Computed values

Calculations on CuHg₂AlS₄ (space group I4̄, no. 82) with GW (G0W0 from HSE06) yield a calculated band gap of 1.16 eV.

Calculations on SrScInSnO₆ (space group R3, no. 146) with GW (G0W0 from r²SCAN) yield a calculated band gap of 4.35 eV.

With HSE06+D3(BJ), we obtain for MgAl₂S₄ (space group R3̄m, no. 166) a calculated band gap of 3.05 eV. In experiments on MgAl2S4 (Pnma), the band gap is 4.14 eV (single crystal, 300 K, optical energy gap).

With DFT-HSE06, we obtain for NaNCO (space group R-3) (on the lattice of AgNCO) a calculated band gap of 6.39 eV.

With DFT-PBEsol, we obtain for YRuIrSi₂ (space group I4̄m2, no. 119) a calculated band gap of 0.00 eV.

Calculations on In₂GaP₃ (space group I4̄m2, no. 119) (pressurized to 8 GPa) with GW (G0W0 from r²SCAN) yield a calculated band gap of 2.06 eV.

With DD-RSH-CAM, we obtain for KHCl2 (space group C2/c) a calculated band gap of 9.30 eV.

Calculations on Ge₃O₄ (space group P2₁/c, no. 14) (-0.75% uniaxial deformation along [001]) with DFT-HSE06 yield a calculated band gap of 3.26 eV.